As measured, Bi2Te2Se (R-3m) has a band gap of 0.3 eV and a band gap of 0.28 eV (kawazulite, rhombohedral tetradymite-type, 295 K, infrared transmission). According to DFT-HSE06, kawazulite (Bi2Te2Se) has a calculated E_g^dir of 0.72 eV and a calculated SOC-corrected band gap of 0.24 eV.
At the r2SCAN+rVV10 level, hexagonal CuNiSr2 [P63/mmc, No. 194] shows a formation enthalpy of 0.0 eV atom⁻¹.
According to DFT-r2SCAN, tetragonal FeSb2O6 [P42/mnm, No. 136] has a particle elongation (Gibbs–Wulff construction) of 1.1, a Wulff shape flatness of 1, a mean surface energy of the equilibrium morphology of 0.88 J/m^2, an E_form (5 nm NP) of -1.473 eV atom⁻¹, a Wulff shape sphericity Ψ of 0.93 and a contribution of {001} to the surface area of the equilibrium crystal shape (ECS) of 16.2 %.
According to DFT-r2SCAN, tetragonal CdKAs [P4/nmm, No. 129] has a B_0 of 30 GPa.
At the QSGW level, Ag2InAlSe4 [I-4] shows a calculated bandgap of 2.3 eV.
According to DFT-r2SCAN, rhombohedral Ca2Li3 [R-3m, No. 166] has a formation enthalpy of 0.0 eV atom⁻¹.
According to DFT-r2SCAN, orthorhombic NiUSi [Pnma, No. 62] has a formation enthalpy of -0.5 eV atom⁻¹.
According to DD-r2SCANH with spin-orbit coupling, AgTaWO6 [R3] has a DD-r2SCANH minimum direct gap minus fundamental gap of 0.14 eV.
According to DFT-HSE06, triclinic Nb2Li8O9 [P-1, No. 2] has a calculated bandgap of 5.0 eV.
According to r2SCAN+rVV10, tetragonal CdAg2SiTe4 [I-42m, No. 121] has a net magnetic moment μ of 0.0 μB per atom.
At the r2SCAN, against HSE06's band edges level, Sb on Mo's site in BaMo3O10 [P21/c] shows a donor transition level below the conduction band minimum of 2.49 eV, an acceptor energy level E_A measured from the top of the valence band of 1.66 eV and a deepest defect transition level, from the nearer of the VBM and CBM of 1.66 eV.
According to revTPSS, DyPtBi [F-43m] (remark: 4f moments left out) has a net magnetic moment μ of 0.0 μB per atom.
According to DFT-r2SCAN, hexagonal Ga4GeC4 [P63mc, No. 186] has a net magnetic moment μ of 0.0 μB per atom.
According to DFT-r2SCAN, Y3As2Te [P-3m1] has an average volume per atom of 26 Å³ per atom.
At the DFT-r2SCAN level, tetragonal CoHg7Cu8Ag8Ge8S32 [I-4, No. 82] shows a formation enthalpy of -0.3 eV atom⁻¹.
At the r2SCAN+U level, orthorhombic Ho8Cr7O32P [I222, No. 23] shows an elastic shear modulus of 55 GPa and a Young's modulus of elasticity of 147 GPa.